First-principles data

- Ni (Fm-3m): DFT-PBEsol single-crystal elastic constant C12 184.0 GPa, single-crystal elastic constant C44 149.4 GPa, largest on-site spin moment 0.628 μ_B; vs experiment: C12 154.9 GPa (single crystal, 300 K), C44 125 GPa (cubic, single crystal, 298 K), ordered moment 0.62 μB (for Ni, neutron scattering)